monoclinic AsNO in Cc, keeping the PNO lattice by HSE -> calculated smallest direct gap 5.255 eV, modulus of rigidity (Hill average) 24.07 GPa, modulus of elasticity (Hill average) 65.05 GPa, Hill-averaged Poisson ratio 0.351, longitudinal sound velocity vl (polycrystalline) 4.807 km s⁻¹, polycrystalline shear wave velocity 2.301 km s⁻¹
tetragonal lutetium orthoniobate in I4_1/amd by SCAN -> calculated smallest direct gap 4.466 eV
HfCl2 in Fmm2 by r2SCANh+SOC -> calculated smallest direct gap 2.301 eV
rhombohedral Hg3MgS4 in R3m, +4.5% isotropic strain within the (11-20) plane by PBE0-1/3 -> calculated smallest direct gap 1.832 eV
tetragonal CdMgSe2 in P4/mmm by HISS -> calculated smallest direct gap 1.872 eV, modulus of rigidity (Hill average) 39.69 GPa, modulus of elasticity (Hill average) 100.5 GPa, c11 125.0 GPa, c12 44.42 GPa, c13 44.93 GPa
monoclinic MgSbTe2Br in C2/m by HSE -> calculated smallest direct gap 1.949 eV
AuCuBi2O2Se2 in P-4m2 by sX-LDA -> calculated smallest direct gap 1.206 eV
monoclinic Al8Ga2P4Sb5As in C2 by M06 -> calculated smallest direct gap 1.946 eV
Cl in Cmce, at 1.5 GPa by DD-PBE0 -> calculated smallest direct gap 5.280 eV
triclinic Sn4Ga3AlO14 in P1, keeping the AlGa3Ge4O14 lattice by HSE12s (remark: doubtful: a control may not isolate what it is meant to, or may not be quite as described) -> calculated smallest direct gap 3.345 eV
orthorhombic Ti4Sr3BaO12 in Amm2 by HSE -> calculated smallest direct gap 3.232 eV; vs experimental value: Ba0.25Sr0.75TiO3 (alloy, Pm-3m): band gap = 3.4 eV (film, UV-vis spectrophotometry)
trigonal Na2SrS2 in P-3m1 by HSE -> calculated smallest direct gap 3.909 eV